Simulation summary

triclinic Hf₂Ga₃ (space group #2) was studied in DFT (PBEsol) (remark: doubtful: it relaxed to a cell whose proportions differ from the given one's by over 8%), where its density of states within about 0.2 eV of the Fermi level equals 0.565 states/eV per atom.
trigonal Fe₅Pb (space group #164) (in the unit cell of Fe₅Ge) was studied in SCAN, where its calculated band gap equals 0.00 eV.
Within DFT (PBEsol), trigonal HgSiSe (space group #156) (at a pressure of 3 GPa) is found to have a change in volume of -5.469 %.
Within DFT (PBEsol), PtTl2F6 (space group P-3m1) (-1.5% uniaxial strain along [1-100]) is found to have a median energy of the optical transitions of 6.839 eV, an energy relative to the unstrained cell of 0.681 meV/atom and a uniaxial stress, positive in tension of -0.455 GPa.
orthorhombic Rh₃Zn (space group #44) was studied in MACE-MPA-0 (machine-learned potential), where its energy of formation equals -0.16 eV/atom.
Within hybrid DFT (HSE06), rhombohedral In₃GaAl₃N₇ (space group #160) is found to have a calculated band gap of 1.67 eV.
Within DFT (r2SCAN), orthorhombic Au₅Al (space group #59) (remark: doubtful) is found to have a density of states within about 0.4 eV of the Fermi level of 0.253 states/eV per atom.
cubic TiFe₄Ir (space group #216) (uniaxial [001] strain of +2.4%, laterally clamped) was studied in rVV10, where its energy relative to the unstrained cell equals 6.363 meV/atom and its uniaxial stress, positive in tension equals 6.377 GPa.
rhombohedral ordered CdS₀.₂Se₀.₂Te₀.₆ (space group #160) (ordering with R3m symmetry, 21% of pairs unlike) was studied in DFT (r2SCAN), where its volume equals 31.9 Å³/atom.
tetragonal NpPd₂Si₂ (space group #139) ((110) plane strained biaxially by +3.6%) was studied in DFT (PBEsol) (remark: not the ground state), where its volume equals 17.1 Å³/atom.
Cs2RhCl4IBr (space group I4mm) was studied in BEEF-vdW, where its net moment equals 0.11 μB/atom.
Within HISS, monoclinic Cu₄Al₃ (space group #12) (remark: doubtful: it includes the strain energy of another functional's geometry) is found to have an energy relative to the Immm structure of 23.18 meV/atom.
monoclinic RuAsSe (space group #14) (in the unit cell of FeAsSe) was studied in hybrid DFT (HSE06), where its mean electron mass equals 1.98 m_e.
rhombohedral CrWO₃ (space group #167) was studied in DFT (r2SCAN), where its density of states within about 0.2 eV of the Fermi level equals 0.552 states/eV per atom, its spin polarisation near the Fermi level equals 15.38 % and its largest spin moment on one atom equals 4.084 μB.
Heusler Co₂MnGa (space group #225) was studied in PBEsol+DMFT, where its largest lasting moment of a d shell in the paramagnet equals 3.266 μB and its largest instantaneous moment of a d shell equals 3.483 μB.
Within hybrid DFT (HSE06), monoclinic ordered GeTe₀.₅S₁.₅ (space group #5) (uniaxial [010] strain of +1%, laterally clamped) is found to have a mean distance to the nearest neighbour of 2.288 Å, a shortest distance from Ge to its first shell of neighbours of 2.231 Å and a longest distance from Ge to its first shell of neighbours of 2.242 Å.
orthorhombic Ga₅N₂P₂As (space group #44) was studied in DFT (PBEsol), where its calculated band gap equals 0.43 eV.
When unstrained SiC (4H, P63mc) is measured, the electron mass is 0.36 m_e (conductivity). Within DFT (r2SCAN), 4H-SiC (space group P63mc) (+1.5% shear strain between [1-100] and [11-20]) is found to have a mean electron mass of 0.35 m_e.
Experimentally, BaNbO3 (Pm-3m) has a volume of 13.18 Å³/atom (diffraction). cubic perovskite BaNbO₃ was studied in rMS-RPBEl, where its volume equals 14.0 Å³/atom.
CoRu2Ni3GeSi5 (space group P4mm) was studied in DFT (r2SCAN), where its energy of formation equals -0.34 eV/atom.
Within SCAN, K2SBr3F3 (space group Fmm2) (remark: doubtful) is found to have a mean electron mass of 1.91 m_e.
Au9InSn2 (space group P-6m2) (-3% biaxial strain in the (0001) plane) was studied in DFT (r2SCAN), where its strain normal to the (0001) plane equals 4.139 %.
Al3Ga4N4P3 (space group Imm2) (+4.5% uniaxial strain along [010]) was studied in r²SCAN+rVV10, where its volume equals 14.8 Å³/atom.
orthorhombic Pt₅Cu₇ (space group #65) was studied in DFT (r2SCAN), where its bulk modulus equals 203 GPa.